First-principles data

zinc-blende ZnSe (F-43m) by r2SCAN => atomic volume 22.8 Å³ per atom; vs lab value: volume 22.76 Å³/atom (diffraction)
NbO (Pm-3m) by r2SCAN => width of the spectral range with hyperbolic behavior 0.00 eV, C*$_{ab}$ 11, CIE L* 81, red–green coordinate a* -8, b* value 7, lowest plasma energy ħω_p over all polarisations 5.37 eV
Ta2Ru6B (Fm-3m) by isotropic Eliashberg theory in PBEsol => isotropic Eliashberg T$_c$ 1.3 K
HoBi(AsO$_4$)$_2$ (I-4m2) by Boltzmann equation in r2SCAN => proportion of κ$_L$ due to wave-like phonon tunnelling at 300 K (Boltzmann equation, r2SCAN) 6.74 %, r2SCAN Boltzmann-transport lattice thermal conductivity anisotropy (highest/lowest direction) at 300 K 1.34, smallest eigenvalue of the κ$_L$ tensor at 300 K (r2SCAN-BTE) 4.91 W/m·K, mean fractional phonon linewidth at T = 300 K from r²SCAN Boltzmann transport calculations 2.09 %, average κ$_L$ at 300 K (BTE, r2SCAN) 5.47 W/m·K, mean phonon thermal conductivity κ$_{ph}$ at 300 K and 20 nm grain size calculated with the r2SCAN functional 2.51 W/m·K
V4Pd5 (I4/mmm) by r2SCAN => shear modulus 68 GPa, E 179 GPa
SrIn$_2$P$_2$ (P6$_3$/mmc) by r2SCAN => formation energy per atom -0.79 eV per atom
cubic Nb$_3$Sn by r2SCAN => second-highest principal plasma energy divided by the highest 1, solar-weighted absorptance of a planar surface 40 %, visible light transmittance of a film 10 nm thick 19 %, plasmonic quality factor −ε$_1$/ε$_2$ at 633 nm 0.00, reflectivity R(λ = 633 nm) 58 %, reflectance contrast between polarisations at 633 nm 0 points
Sc2B3C2 (Cmmm) by r2SCAN => formation energy per atom -0.65 eV per atom
ordered Ga$_{0.2}$Al$_{0.8}$Sb (Imm2), (152) surface by r2SCAN+rVV10 => surface energy γ 0.75 J/m²
CuTlAs (P4/nmm) by r2SCAN, for its lowest face => γ$_s$ 0.12 J/m², WF 3.44 eV
SmPdCd (P-62m) by r2SCAN => ρ(300 K) for 8 nm × 8 nm wire (r2SCAN, SOC-corrected where applicable) 42.5 μΩ-cm, Drude relaxation time at 300 K (r2SCAN, with any spin-orbit correction) 7.9 fs, resistivity due to phonon scattering at 77 K, calculated with Ziman's formula 11.12 μΩ-cm, plasma frequency (r2SCAN, with any SOC correction) 3.43 eV, phonon-limited TCR at 300 K (r2SCAN, including any SOC correction) 0.343 % per K, resistivity anisotropy ρ$_{max}$/ρ$_{min}$ (r2SCAN, with any spin-orbit correction) 2.00
ZnSc2Se4 (Fd-3m) by r2SCAN+rVV10 => net spin moment 0.00 μ_B/atom